Sc7Ru6N2 in I4/mmm | r2SCAN+rVV10 | formation energy from the elements: -0.84 eV per atom
LiAsP2O7 in P-1 | r2SCAN | electronic part of the relative permittivity at the r²SCAN level: 2.52
Zr4RuOsSi4 in Cm | r2SCAN | net magnetization: 0.00 Bohr magnetons per atom
In2GeSiO6 in P-31c | a calculation of effective masses (r2SCAN on HSE06's structure, without spin-orbit coupling) | hole effective mass in the lightest direction: 0.26 m_e | maximum eigenvalue of the hole effective-mass tensor: 2.48 m_e | separation ΔE between the top valence band and the next lower band at the hole band edge: 0.98 eV | smallest splitting between the lowest and next conduction bands near the conduction band minimum: 1.43 eV | smallest energy separation to the next band among states near the valence band maximum: 0.76 eV | magnitude of the exchange splitting of the conduction band edge: 0.00 eV
SbTe2 in P-3m1 | r2SCAN+rVV10 | spectral width of the hyperbolic region: 0.00 eV | C*: 10 | color coordinate L*: 79 | a* (CIE 1976 L*a*b*): -5 | color coordinate b*: -9 | minimum plasma frequency over polarization directions: 4.96 eV
Hg3ZrTe2Br6 in R-3m | G₀W₀@r2SCAN, before the exciton | theoretical fundamental gap from G0W0 without electron–hole interaction: 3.84 eV
Zr3Zn in I4/mmm | anisotropic Eliashberg theory in r2SCAN | anisotropic Eliashberg Tc (r2SCAN): 0.3 K
Heusler YAu2In in Fm-3m | r2SCAN | Allen-Dynes logarithmic average frequency ωln calculated with the r2SCAN functional: 5.8 meV | λL (clean limit, r2SCAN): 40 nm | ξ_clean (r²SCAN): 454 nm | relative width of the superconducting gap distribution on the Fermi surface (r2SCAN functional): 43 % | λ × mean-squared phonon energy: 51 meV²
AgP2 in P2_1/c | HSE06 | theoretical band gap: 1.23 eV
Li2PtGa in P4_2/mmc, spin-unpolarized | r2SCAN | volume: 13.7 Å³ per atom; vs expt.: Li2PtGa (F-43m): volume 13.97 Å³/atom (diffraction)
Rb2KTaOS3 in Cm, wavelength: 1064 | crystal optics for second-harmonic generation (r2SCAN's bands, shifted to HSE06's gap) | birefringence at a wavelength of 1064 nm: 0.135 | shortest phase-matching SHG output wavelength: 323 nm
ZnBe2WN4 in Pc | HSE06 | theoretical minimum direct band gap: 3.94 eV | theoretical Eg^SOC: 3.72 eV
hexagonal NbB2 | r2SCAN | volume: 9.2 Å³ per atom
PaRhPd2 in P4/mmm | PBEsol | volume: 16.6 Å³ per atom
CsRbBr4Cl2 in Pmn2_1 | r2SCAN+rVV10 | crystal density: 3.76 g cm⁻³ | formation energy with respect to competing phases: -1 meV/atom | cohesive energy of the solid: 2.48 eV per atom
AgHg2SbF6 in P-31m | r2SCAN+rVV10 | spectral width of the transparent region above the lowest plasmon frequency: 0.31 eV | spectral width of the hyperbolic region: 1.84 eV | C*: 2 | color coordinate L*: 74 | a* (CIE 1976 L*a*b*): 2 | color coordinate b*: 1
MgBe2N2 in P-3m1 | PBEsol, Reuss's bound at 300 K | PBEsol-calculated K_Reuss at 300 K: 180 GPa
CdBeF4 in I4_1/a | HSE06 | theoretical minimum direct band gap: 7.17 eV
CsTlBi2S4 in R-3m | r2SCAN+rVV10 | εs: 56.6
Cs2Pd3Bi3 in P-6m2 | PBEsol | spin polarization P of the electric current (P < 0 for minority spin): 0.0 % | plasma frequency anisotropy ωp,max/ωp,mid: 3.6
Li4CaSn4Te7 in P2_1/m | r2SCAN+rVV10 | formation energy from the elements: -0.81 eV per atom
ReTeS in F-43m | r2SCAN+rVV10 | theoretical minimum direct band gap: 0.79 eV
β-BiI | Boltzmann transport at a constant relaxation time (r2SCAN's bands fitted to HSE06's, with spin-orbit coupling) | Seebeck coefficient at 600 K and a hole concentration of 10²⁰ cm⁻³ in the constant relaxation time approximation: 107 μV K⁻¹ | p-type power factor anisotropy at 600 K (best-axis peak over worst-axis value at the same doping): 340.3 | Fermi surface complexity factor at 600 K for an electron concentration of 10²⁰ cm⁻³: 1.0 | Nv*K* for holes (p = 10²⁰ cm⁻³, T = 600 K): 1.5
nordenskiöldine (CaSn(BO3)2) | HSE06 | theoretical band gap: 5.88 eV
NbFeAs in F-43m, temperature: 300 | Boltzmann equation in PET-OMat, on a structure that the potential relaxed and DFT didn't | coherence fraction κC/κL at 300 K (MLIP, BTE): 0.0 % | relative contribution of four-phonon processes to the scattering of heat-carrying modes at 300 K, from the Boltzmann transport equation with a machine-learned potential: 5 % | κ-weighted median phonon MFP (MLIP, BTE, 300 K): 45.6 nm
La5Mg in R32 | r2SCAN | formation energy from the elements: -0.03 eV per atom
LuOBr in Pmmn | r2SCAN+D4 | crystal density: 6.58 g cm⁻³
Au2GaAl3 in P-4m2, wavelength: 633, thickness: 10 | PBEsol | minimum plasma frequency over polarization directions: 7.42 eV | ratio of the second-largest to the largest principal plasma energy: 1 | R at 633 nm: 36 % | localised surface plasmon Q factor (−ε1/ε2) for 633 nm light: 0.01 | color coordinate L*: 70 | a* (CIE 1976 L*a*b*): -3
half-Heusler TiFeSb | PBE | spin polarization P of the electric current (P < 0 for minority spin): -85 % | majority-minus-minority spin difference in the squared Drude plasma frequency Δ(ω_p²): -6.5 eV²
InSeCl in P3m1 | HSE06 | theoretical minimum direct band gap: 2.75 eV
Li3PdGa in R3m | PBEsol | volume: 14.3 Å³ per atom
Sr5In3 in I4/mcm | r2SCAN+rVV10 | theoretical band gap: 0.00 eV